DFT results

PBEsol+DMFT at 600 K with a fixed double counting gives Co17Lu2 (R-3m) (double counting: fixed, kelvin: 600) a share of the density of states projected onto magnetic ions at the poorer gap edge in dynamical mean-field theory (0 if there is no gap or a wide band sets it) of 0.0 %.
r2SCAN+rVV10 predicts that Mg(BF4)2 (P-3m1) has a theoretical smallest direct bandgap minus fundamental bandgap of an isolated layer of 0.00 eV, an IP of the freestanding monolayer of 11.17 eV, a vacuum level difference across the freestanding monolayer of 0.00 eV, a theoretical band gap increase from bulk to freestanding monolayer of -0.24 eV and a total magnetic moment per area of an isolated single layer of 0 μB per nm².
r2SCAN predicts that cubic Mg2Si has a formation energy from the elements of -0.2 eV/atom. Experimentally, it has a formation enthalpy of -67 kJ/mol.
r2SCAN+U gives PbCoO5P (C2/c) a magnetic moment of 0.0 Bohr magnetons per atom.
PBE gives RbGeBO4 (P31c) a theoretical band gap Eg of 3.9 eV.
r2SCAN+U+rVV10 predicts that CoTlCl3 (Pnma) has a magnetic moment of 0.0 Bohr magnetons per atom.
PBE predicts that Sn2Ni (Pa-3) has a crystal density of 7.64 g/cm3, a cohesive energy Ec of 3.75 eV/atom and a D(EF) of 0.56 per eV per atom.
PET-OMat, harmonic (on a structure that the potential relaxed and DFT didn't) gives NbU2 (P6/mmm) a MLIP-predicted lowest ω_opt(Γ) (< 0 if imaginary) of 71 cm-1, an ω_max(Γ) (MLIP, no LO-TO splitting) of 180 cm-1, a lowest phonon frequency at cell-doubling wavevectors from a machine-learning potential (negative if imaginary) of -64 cm-1, a MLIP minimum phonon frequency ω_min (negative if imaginary, otherwise 0) of -64 cm-1 and a phonon ω_max (MLIP) of 217 cm-1.
r2SCAN+U+rVV10 gives CrAlF5 (C2/m) a crystal density of 3.42 g/cm3 and a decomposition energy ΔEd (compound minus competing phases) of 23 meV/atom.
r2SCAN gives hexagonal MgB2 a bulk modulus K of 153 GPa. Measurements on MgB2 (P6/mmm) find a bulk modulus of 143.9 GPa (ceramic, resonant ultrasound spectroscopy).
r2SCAN+rVV10 predicts that Ba2OClF (Cmme) has a crystal density of 4.67 g/cm3, a decomposition energy ΔEd (compound minus competing phases) of 46 meV/atom and a cohesive energy Ec of 5.21 eV/atom.
HSEsol predicts that KAlTe2 (C2/c) has a formation energy from the elements of -0.9 eV/atom.
LDA gives rock-salt NaCl (Fm-3m) a formation energy from the elements of -2.0 eV/atom. As measured, NaCl (Fm-3m) has a formation enthalpy of -411 kJ/mol (298 K, thermochemical table).
PBEsol+DMFT at 600 K predicts that Mg2NiO2(BO3) (Pbam) (double counting: following, kelvin: 600) has a magnetic-ion contribution to the states at the poorer edge of that gap of 0.0 %.
r2SCAN+rVV10 gives ThSe2 (Pnma) a formation energy from the elements of -2.0 eV/atom.
PBE gives fergusonite YNbO4 (C2/c) a magnetic moment of 0.0 Bohr magnetons per atom.